crystal  space group  case  observed  method  remark  maximum site-projected spin moment [μ_B]
Fe4Co2PdNi  P4mm  -  -  GGA-PBEsol  -  2.823
(11-20)-oriented LaNiO6I surface  P312  thickness t = 10.4 Å  -  HSE  -  0.956
SrFe2OSe2  Pmmn  -  ordered moment 3.46 μB (for Fe, 10 K, neutron powder diffraction)  HSE  not the ground state  3.425
Ca2NiWO6  P21/c  -  ordered moment 1.94 μB (for Ni, at 10 K, by neutron diffraction, on a powder)  GGA-PBEsol  -  1.556
KPO2H2  C2/c  neutral H vacancy (V_H), supercell size: 24 atoms  -  HSE  doubtful: the result may have an error that comes from the set-up or the analysis  0.128
(11-20)-oriented TlCrOsO6 surface  P312  thickness t = 7.6 Å  -  HSE  -  1.767
TiAgF6  P-1  -  -  GGA-PBEsol  -  0.592
nickel(II) metaborate (NiB2O4)  C2/c  -  -  GGA-PBEsol  not the ground state  1.602